First-principles data

r²SCAN run on TiCoNi intermetallic (I4mm, tetragonal), at p = 7.5 GPa finished: calculated band gap = 0.0 eV
r²SCAN run on lutetium copper magnesium arsenide LuCuMgAs₂ (P3m1, trigonal) finished: density = 6.883 g/cm³, mean distance to the nearest neighbour = 2.584 Å, lattice constant a = 4.113 Å, lattice constant c = 6.794 Å, mean distance from the Mg site to its 4 nearest neighbours = 2.571 Å
PBEsol run on Ag₄Ir₅ intermetallic (I4/mmm, tetragonal) finished: volume = 15 Å³/atom
MACE-MPA-0 (machine-learned potential) run on MnFe₃Ni₈ intermetallic (Fmmm, orthorhombic) (remark: without LO-TO splitting) finished: highest zone-center phonon = 279 cm-1
MACE-MPA-0 (machine-learned potential) run on CaCl₆CsSb (P312, trigonal) finished: shear modulus (Hill average) = 4.40 GPa, Young's modulus (Hill average) = 11.34 GPa, elastic constant C11 = 20.12 GPa, elastic constant C12 = 9.49 GPa, elastic constant C13 = 4.51 GPa, elastic constant C33 = 10.20 GPa
r²SCAN run on WV2O6 (P42/mnm), -0.75% uniaxial strain along [100] finished: volume = 11 Å³/atom [observed: unstrained WV2O6 (P42/mnm): volume = 10.55 Å³/atom (diffraction)]
EAM (force field) run on Ag5Cu3 (P4/mmm) finished: lowest optical phonon at the zone centre (negative if imaginary) = 50.54 cm⁻¹
r2SCAN+SOC run on uranium arsenide (UAs) (P6₃/mmc, hexagonal), initialized in the wurtzite phase finished: calculated band gap = 0.0 eV [observed: UAs (Fm-3m): band gap = 0 eV (a metal, no gap)]
vdW-DF-cx run on strontium rhodium iridium germanide SrRhIrGe₂ (I-4m2, tetragonal) finished: calculated band gap = 0.0 eV
PBE0 run on gallium(III) sulfide (Ga₂S₃) (I4₁md, tetragonal), uniaxially strained by +2% along [001] finished: calculated band gap = 4.3 eV [observed: unstrained Ga2S3 (Cc): band gap = 3.4 eV]
PBEsol run on Co₅Al₄Pb intermetallic (P4/mmm, tetragonal) finished: density = 8.191 g/cm³, mean distance to the nearest neighbour = 2.490 Å, lattice constant a = 2.874 Å, lattice constant c = 14.96 Å, mean distance from the Pb site to its 8 nearest neighbours = 2.788 Å
r²SCAN run on Zn₄Cu₃ intermetallic (I4/mmm, tetragonal), uniaxially strained by +3% along [110] (remark: doubtful) finished: energy relative to the unstrained cell = 5.978 meV/atom
LDA run on MgCdHg2Te4 (I-42m) finished: volume = 33 Å³/atom
PET-OMat-S (machine-learned potential) run on TiRhCoTl (I-4m2) finished: bulk modulus = 152 GPa
AK13 run on Li₂MnSe₄Si (I-42m, tetragonal) finished: magnetic moment = 0.6 μB/atom
PBEsol run on strontium mercury arsenide Sr₂Hg₂As₃ (C2/m, monoclinic) finished: density of states within about 0.4 eV of the Fermi level = 0.085 states/eV per atom